Simulation summary

Q: What does DFT (PBEsol) give for HgZnSTe (P3m1)?
A: The lowest ω_opt(Γ) (< 0 if imaginary) is 30.64 cm⁻¹.

Q: What does DFT (PBEsol) give for tetragonal K2SnCl6 (P4/mnc)?
A: The unit cell dimension a is 6.914 Å, the lattice constant c is 10.26 Å, the ρ is 2.774 g/cm3, the mean nearest-neighbour distance is 2.621 Å and the minimum pair distance r_min around Sn sites is 2.439 Å.
As measured, it has a = 7.058, c = 9.978 Å (diffraction). As measured, K2SnCl6 (cubic, Fm-3m) has a density of 2.71 g/cm³.

Task: estimate the DFT-LDA result for Mn2Fe5 (R-3m) (+4.5% uniaxial strain along [0001]) (remark: doubtful).
Answer: computed E_gap 0.00 eV

Task: estimate the DFT (PBE) result for MgHgS2 (P4/mmm).
Answer: unit cell dimension a 3.836 Å, lattice constant c 5.441 Å, ρ 5.993 g/cm3 and mean nearest-neighbour distance 2.713 Å

Task: estimate the DFT (PBEsol) result for Cd2SSe (C2/m) (on the lattice of Mn2SSe).
Answer: mean nearest-neighbour distance 2.560 Å and average distance from the Cd site to its 6 nearest neighbors 2.581 Å

Task: estimate the PET-OMat-S (machine-learned potential) result for GaAl3Sb4 (R3m) (-1.5% biaxial strain in the (0001) plane).
Answer: atomic volume 29.5 Å³/atom

Q: What does DFT (PBEsol) give for GeSnMgO3 (Pmm2) (at 12 GPa)?
A: The computed E_gap is 0.17 eV.

Q: What does DFT (PBE) give for FeRu (P4/mmm) (+0.5% uniaxial strain along [100]) (remark: doubtful)?
A: The lowest ω_opt(Γ) (< 0 if imaginary) is 116.3 cm⁻¹.

Q: What does PET-OMAD-S+D3(BJ) (machine-learned potential) give for BiInSe2Te (R3m)?
A: The lowest ω_opt(Γ) (< 0 if imaginary) is 48.24 cm⁻¹.

Task: estimate the DFT-LDA result for Ag6SiSb (Pmm2) (remark: doubtful: it includes the strain energy of another functional's geometry).
Answer: ΔE_f 0.10 eV atom⁻¹

Task: estimate the DFT (PBE) result for Cr2CN (P4/mmm) (remark: not the ground state).
Answer: net spin moment 0.85 μB/atom

Q: What does vdW-DF-cx give for FeB (Pnma)?
A: The net spin moment is 0.56 μB/atom.
Experimentally, FeB (Pnma) has a net moment of 0.55 μB/atom (from magnetic isotherms, on a polycrystal).

Q: What does MACE-MPA-0 (machine-learned potential) give for ScLuTa2O8 (P2) (remark: without LO-TO splitting)?
A: The highest phonon wavenumber at q = 0 (without LO–TO splitting) is 796 cm⁻¹.

Q: What does RPBE give for L12 Pd3Au (Pm-3m) (+2% biaxial strain in the (110) plane, other dimensions held)?
A: The electronic density of states near the Fermi level (within about 0.2 eV) is 1.323 states/eV per atom.

Q: What does DFT (PBE) give for a 2D form of TaS2 (remark: without LO-TO splitting)?
A: The highest phonon wavenumber at q = 0 (without LO–TO splitting) is 365 cm⁻¹.

Q: What does hybrid DFT (HSE06) give for BiAlS3 (R3c) (at 1 GPa)?
A: The computed E_g^dir is 2.557 eV.